formula  space group  case  theory  remark  result  experimental value
Mn5Co6Si  #71  -  PBEsol  -  longitudinal wave speed cL in a polycrystal 6.881 km s⁻¹; shear sound speed (polycrystalline) 3.835 km s⁻¹; θD from elastic constants 572.0 K  -
Te2AsPS  #12  -  r2SCAN+D3(BJ)  -  bulk elastic modulus 38 GPa  -
AlB2-type MgB2  -  -  HSEsol  -  computed band gap 0.00 eV  band gap 0 eV (a metal, no gap)
Nb4W5  #139  -  r2SCAN+D3(BJ)-ATM  -  computed band gap 0.00 eV  -
K2OsBr6  #12  (001) surface, 17.8 Å thick film  HSE06  -  surface energy per unit area 0.06 J/m2  -
Pb7Se6Te  #12  -  LDA  -  hole conductivity effective mass (directional harmonic mean) 0.118 m₀  -
TiNb2Ga2  -  film with its surfaces parallel to the (100) planes, thickness: approx. 14 Å, indexing: ordered cell, substitution: Al for outermost Ga  HSE06  doubtful  work function φ 4.04 eV  -
HfPt3Se6Te2  #156  P_Se (site 2 of 6), 1 out of 18  PET-MAD-S 1.6 (machine-learned potential)  doubtful: it includes the strain energy of another functional's geometry  substitution energy 0.77 eV  -